First-principles data

compound	space group	case	expt.	method	remark	result
Mg₃ZnN	Pm3̄m	(310) face	-	r²SCAN	-	surface energy σ 1.05 J/m^2
YPS₄	P1̄	(001) face	-	r2SCAN+rVV10	-	EA (semi-local DFT) 4.43 eV; VBM depth below vacuum (semi-local functional) 6.70 eV
NaBaYF6	P3	-	-	r²SCAN	-	stabilisation energy of the self-trapped hole relative to the delocalised hole 1.73 eV; energy of the self-trapped hole level above the valence band maximum 4.45 eV
La3SiBr3	Pm-3m	-	La3SiBr3 (I4132): volume 32.08 Å³/atom (diffraction)	r2SCAN+rVV10	-	volume per atom 32.2 Å³ per atom
Zr3WN6	Ia-3	(110) surface	-	r²SCAN	-	surface energy σ 1.46 J/m^2
TcCo₂In₈	Cmmm	-	-	r²SCAN	-	largest atom-resolved magnetic moment 1.32 μ_B; saturation magnetization 0.00 T; magnitude of the spin polarization at the Fermi level 0.00 %; energy gain of the FM state over the most stable alternative spin configuration -12 meV per magnetic atom
TmPd₆Si₄	P6̄m2	(202̄1) face	-	the study of adsorption in BEEF-vdW (on RPBE's structures)	-	BEEF-vdW error estimate for E_ads(H) 0.08 eV; BEEF-vdW error estimate for E_ads(O) 0.34 eV; spread of the difference between the H* and O* binding energies across the BEEF-vdW ensemble 0.34 eV
orthorhombic GdScO₃	-	(121) face	-	r²SCAN	with the H2O split	adsorption energy of H₂O at a cation site -2.01 eV; E_ads(H₂O) − E_ads(NH₃) on a metal or metalloid ion -0.74 eV
TlDy6S4	C2/m	-	-	r²SCAN	-	G 44 GPa; E 112 GPa
orthorhombic Lu₂Mo₃O₁₂	-	substitutional Ga on the Lu site	-	r2SCAN, against HSE06's band edges	-	donor depth below Ec 4.61 eV; deepest defect energy level (above the VBM or below the CBM, whichever is closer) 0.87 eV
MgHg₂CdSe₄	I4̄2m	-	-	r2SCAN+rVV10	-	magnetic moment 0.00 Bohr magnetons per atom
alpha-Ge₃N₄	-	(101̄2) face	-	r2SCAN+rVV10	-	surface energy σ 2.35 J/m^2